First-principles data

crystal, symmetry, theory, cell volume per atom [A^3/atom], experimental value
AlLiO₆Si₂, I-4, r²SCAN, 12.2, AlLiO6Si2 (C2/c): volume = 9.72 Å³/atom (diffraction)
B₄NbY, Cmmm, GGA-PBE, 11.0, -
silver phosphate (Ag₃PO₄), P-4b2, r²SCAN, 13.7, Ag3PO4 (P-43n): volume = 13.68 Å³/atom (diffraction)
Mn15Ni8Si6, Fm-3m, r2SCAN+rVV10, 12.5, -
BaSrZnWO6, F-43m, r²SCAN, 13.0, -
Ge₂MgMn₂Ni₂, P-4m2, r²SCAN, 14.3, -
As₄O₁₂Si₃, R3, r²SCAN, 16.5, -
BiIrF6, R-3, r²SCAN, 11.7, -
Al₃NO₆S, R3m, r²SCAN, 10.2, -
Ge₂RuTb₂, C2/m, GGA-PBE, 21.0, volume = 20.61 Å³/atom (diffraction)
FeGaO₄Rb₂, Pc, r2SCAN+U, 16.9, -
Ca₄Mn₄O₁₁Sc, P1, r2SCAN+U, 11.7, -